{"compound": "Ta2GaC MAX phase", "space_group": "P63/mmc", "system": "Ag_Ga center, 1 in every 8 substituted", "method": "HSE06", "D(E) averaged from about 0.4 eV below to about 0.4 eV above EF [states/eV per atom]": 0.292}
{"compound": "tetragonal La1 Sc1 Zn2", "space_group": "P4/mmm", "method": "HSE06", "D(E) averaged from about 0.4 eV below to about 0.4 eV above EF [states/eV per atom]": 0.727}
{"compound": "t-LaVO4", "system": "K_La center, 1 in every 6 substituted", "method": "TM", "calculated maximum bandgap in the neighbourhood of the Fermi energy [eV]": 3.108, "calculated ε(lowest unoccupied) − ε(highest occupied) [eV]": 0.000, "experiment": "undoped LaVO4 (monoclinic monazite, P21/c): band gap 3.4 eV (powder, 300 K, diffuse reflectance)"}
{"compound": "La2NbO5", "space_group": "I4/m", "method": "HSE06", "calculated maximum bandgap in the neighbourhood of the Fermi energy [eV]": 2.566, "calculated ε(lowest unoccupied) − ε(highest occupied) [eV]": 2.566}
{"compound": "tetragonal Al3 Cu1 Ni3 Pt1", "space_group": "P4mm", "system": "Co_Pt center, 1 in every 4 substituted", "method": "r2SCAN", "ΔE_sub [eV]": 1.38}
{"compound": "monoclinic ordered GaP0.25As0.5Sb0.25", "space_group": "Pm", "system": "neutral Sb_As center (site 1 of 2), 32-atom cell, chemical potentials of the pure elements", "method": "r2SCAN+rVV10", "remark": "doubtful: it includes the strain energy of another functional's geometry", "defect formation energy [eV]": 0.59}
{"compound": "tetragonal Cu3 Mg4 Rh1", "space_group": "P4/mmm", "system": "Au_Rh center, 1 in every 4 substituted", "method": "AM05", "remark": "doubtful: it includes the strain energy of another functional's geometry", "ΔE_sub [eV]": -0.35}
{"compound": "hexagonal MgB2", "method": "HSE06", "D(E) averaged from about 0.4 eV below to about 0.4 eV above EF [states/eV per atom]": 0.161}
{"compound": "Mn4Co8GaSi3", "space_group": "R-3m", "system": "neutral Co vacancy (site 4 of 4), 48-atom cell", "method": "PBEsol", "mean outward NN displacement Δr around the defect [Å]": -0.117, "maximum host-atom displacement Δr_max [Å]": 0.201}
{"compound": "trigonal Ba1 O6 Os1 Te1", "space_group": "P312", "system": "neutral V_O center, 27 atoms/cell", "method": "PBEsol", "net spin magnetic moment per cell [μB]": 4.002, "maximum local spin moment [μB]": 1.381}
{"compound": "tetragonal ordered PdIn0.75Al0.25", "space_group": "P4/mmm", "system": "neutral Pd_In center (next to 1 Al, 5 In and 8 Pd), 32 atoms/cell", "method": "r2SCAN", "mean outward NN displacement Δr around the defect [Å]": -0.008, "maximum host-atom displacement Δr_max [Å]": 0.146}
{"compound": "rhombohedral ordered In0.5Al0.5P0.75Sb0.25", "space_group": "R3m", "system": "Sn_Sb center, 1 in every 4 substituted", "method": "r2SCAN", "D(E) averaged from about 0.4 eV below to about 0.4 eV above EF [states/eV per atom]": 0.079}